Simulation summary

| formula | symmetry | system | functional | remark | volume per atom [Å³/atom] | measured |
|---|---|---|---|---|---|---|
| monoclinic MoSnS2Se2 | No. 6 | - | r2SCAN+rVV10 | - | 23 | - |
| ZrPt7 | Fm-3m | - | PBEsol | - | 16 | - |
| rhombohedral TaNaO2 | No. 160 | - | SevenNet-l3i5 (machine-learned potential) | - | 11 | - |
| tetragonal CdMgTe2 | No. 115 | - | MACE-MPA-0 (machine-learned potential) | - | 36 | - |
| TiS2 | P63/mmc | - | rev-vdW-DF2 | - | 19 | TiS2 (C2/m): volume = 39.12 Å³/atom (diffraction) |
| monoclinic Pt2SnS2Se4 | No. 8 | - | HSE06+D3 | - | 22 | - |
| LiAgIn2Se4 | I-4 | - | HISS | - | 27 | - |
| cubic In2Ti6O | No. 225 | - | MS-B86bl | - | 16 | - |
| Ba3W2O9 | R-3m | - | HSE06 | - | 14 | Ba3W2O9 (R-3c): volume = 14.77 Å³/atom (diffraction) |
| rhombohedral SnIn2Au4Ca | No. 166 | - | HSE06 | - | 22 | - |
| trigonal TiHf3S4Se4 | No. 164 | - | rev-vdW-DF2 | - | 23 | - |
| BeMg2SeTe2 | Imm2 | - | SevenNet-0+D3(BJ) (machine-learned potential) | - | 26 | - |
| Cd2PtSn | Cmc21 | - | PBEsol | - | 20 | - |
| orthorhombic NaYBaSe3 | No. 63 | - | MACE-MPA-0 (machine-learned potential) | - | 29 | - |
| tetragonal Sn3MgO4 | No. 107 | - | rVV10 | - | 18 | - |
| triclinic Cd2Mg2TeSe3 | No. 1 | - | PET-OMAD-S (machine-learned potential) | - | 29 | - |
| rhombohedral YNaK2Cl6 | No. 148 | ε_biax = +1.5% in the (0001) plane | r²SCAN | - | 29 | - |
| trigonal H8TiP2F6 | No. 164 | - | r2SCAN+D3(BJ) | - | 10 | - |
| trigonal W3S5Se | No. 156 | - | GFN1-xTB (tight binding) | doubtful: it relaxed to a cell whose proportions differ from the given one's by over 8% | 17 | - |
| orthorhombic GaIrLaSi | No. 63 | - | r²SCAN | - | 20 | - |
| hexagonal HfN | No. 194 | starting from the P63/mmc structure | PBEsol | - | 11 | HfN (Fm-3m): volume = 11.53 Å³/atom (diffraction) |
| tetragonal NiPd2WGe2 | No. 115 | - | SevenNet-l3i5 (machine-learned potential) | - | 15 | - |
| rhombohedral CrCoH6 | No. 148 | - | PBEsol | - | 6 | - |
| Sn2NbPbO6 | P4mm | - | MACE-MPA-0 (machine-learned potential) | - | 15 | - |